DFT results

When cubic CuAg₃Br₄ in Pm3̄m is calculated with LDA+SOC, the calculated band gap is 0.0 eV.
In experiments on unstrained BN (P-6m2), the optical gap is 6.04 eV (deep-UV cryogenic micro-photoluminescence of the exciton). We ran optB88-vdW on hexagonal BN in P6̄m2 ((0001) plane strained biaxially by -4.5%, remaining dimensions unchanged) and found that its calculated band gap is 4.6 eV.